Computed values

Calculations on the (0001) surface of Y2Ga3Al3 [R-3m] (9.3 Å film) with MACE-MPA-0 (machine-learned potential) yield a surface formation energy of 0.90 J m⁻².
With HISS, we obtain for Hf3PAs [Cmcm, #63] a D(E) averaged from about 0.4 eV below to about 0.4 eV above EF of 0.309 states/eV per atom.
With DFT (LDA), we obtain for a neutral In vacancy in In2GaAl3Sb6 [P-4m2] (24-atom cell) a calculated maximum bandgap in the neighbourhood of the Fermi energy of 0.236 eV and a calculated E_LUMO − E_HOMO of 0.000 eV.
Calculations on rhombohedral double perovskite Ba2BiSbO6 with hybrid DFT (HSE06) yield a calculated density of 7.451 g/cc, a mean distance to the closest neighbouring atom of 2.180 angstrom, a length of lattice vector a of 6.068 angstrom, a length of lattice vector c of 14.71 angstrom, an average nearest-neighbor distance around Bi (CN = 6) of 2.317 angstrom and an average nearest-neighbor distance around Sb (CN = 6) of 1.999 angstrom. In experiments on Ba2BiSbO6 (R-3), a = 6.057, c = 14.781 Å (diffraction).
Calculations on La4SnSe3 (lanthanum tin selenide) [I4/mmm, #139] with r2SCAN+SOC (remark: doubtful: it includes the strain energy of another functional's geometry) yield a ΔEf of -1.95 eV per atom.
Calculations on a Ba substitutional on Fr in Fr2AgAsBr6 [Fm-3m, #225] (substitution level 1/8) with optB88-vdW yield a calculated maximum bandgap in the neighbourhood of the Fermi energy of 0.812 eV and a calculated E_LUMO − E_HOMO of 0.000 eV.
With PET-OMat-S+D3(BJ) (machine-learned potential), we obtain for MgCuAgTiS4 [I-4, #82] a mean atomic volume of 20.5 Å^3/atom.
Calculations on a (100)-oriented surface of BaCuBiAs (barium copper bismuth arsenide) [P4/nmm, #129] (8.7 Å thick) with SevenNet-0 (machine-learned potential) yield a surface formation energy of 0.32 J m⁻².
With PET-MAD-S 1.6 (machine-learned potential), we obtain for NbReS2Te2 [Imm2, #44] a bulk modulus of 53 GPa.
With MN12-SX, we obtain for RbKSrCr2O8 [R3m] a calculated energy gap of 4.56 eV.
Calculations on a Zn substitutional on Fe in D019 Fe3Sn (substitution level 1/18) with HSEsol yield a D(E) averaged from about 0.4 eV below to about 0.4 eV above EF of 0.327 states/eV per atom, a spin polarization around the Fermi energy of -32.93 %, a total magnetic moment per cell of 49.29 μB and a maximum site-projected spin moment of 3.084 μB.
With N12, we obtain for a Cd substitutional on Sb in a sheet of Cu2Sb2S5 (substitution level 1/8) (remark: doubtful: it includes the strain energy of another functional's geometry) a ΔE_sub of 0.38 eV.